First-principles data

HSE run on AuCu18P18Sr17 (C2) finished: volume = 21 Å^3/atom
r2SCAN+rVV10 run on La10Se19 (P42/n) finished: volume = 26 Å^3/atom
rev-vdW-DF2 run on face-centered cubic barium finished: volume = 60 Å^3/atom [experiment: Ba (Im-3m): volume 63.44 Å³/atom (300 K, diffraction)]
r²SCAN run on Ir7Ti (Fm-3m) finished: volume = 14 Å^3/atom